First-principles data

According to DFT (r2SCAN), KMo2S4 [C2/m] has a volume of 21.2 Å³ per atom.

At the hybrid DFT (HSE06) level, Li2TeCl6 [P42/mnm] shows a calculated least direct gap of 3.39 eV.

At the Boltzmann equation in r2SCAN level, BaB2S4 [I422] (temperature: 300) shows a mean lattice thermal conductivity at 300 K by the Boltzmann equation in r2SCAN of 8.89 W/(m K), a lattice thermal conductivity in r2SCAN at 300 K in the worst direction of 3.09 W/(m K), a ratio of the lattice thermal conductivity in r2SCAN at 300 K in the best direction to that in the worst of 6.6, a mean width of the phonons, as a share of their frequency, in r2SCAN at 300 K of 1.6 % and a share of the lattice thermal conductivity that is tunnelling between modes at 300 K by the Boltzmann equation in r2SCAN of 3 %.

At the DFT (r2SCAN) level, Ti4AlGeN2 [P-6m2] shows a calculated band gap of 0.00 eV.

According to r2SCAN+rVV10, LiPF6 (lithium hexafluorophosphate) [P21/c] has a formation energy of -2.97 eV per atom. When LiPF6 (R-3) is measured, the formation enthalpy is -2296 kJ/mol (298.15 K).

According to r2SCAN+rVV10, Pt3ZnAl5 [I-4m2] has a formation energy of -0.83 eV per atom.

According to DFT (r2SCAN), MnRhAs [P-62m] has a density of 8.58 g/cm³, an energy above competing phases of -19 meV/atom, a cohesive energy of 4.36 eV/atom and a states at Fermi level of 0.54 per eV per atom.

According to r2SCAN+rVV10, LiNbCl6 [R-3] has a volume of 22.9 Å³ per atom.

At the r2SCAN+rVV10 level, NaAuSe [Cmme] shows a magnetic moment of 0.00 μB per atom.

At the r2SCAN, of the electrons alone, at long wavelengths level, KAcO2 [C2/c] shows a refractive index of 1.858 and a birefringence of 0.084.

According to r2SCAN, quasi-harmonic to first order, Zn5Al [Cmmm] has a mean linear thermal expansion at 300 K by r2SCAN of 27.6 10⁻⁶/K and a mean Grüneisen parameter at 300 K by r2SCAN of 2.58.

According to r2SCAN+rVV10, LiLuTe2 [P3m1] has a static dielectric constant of 12.1.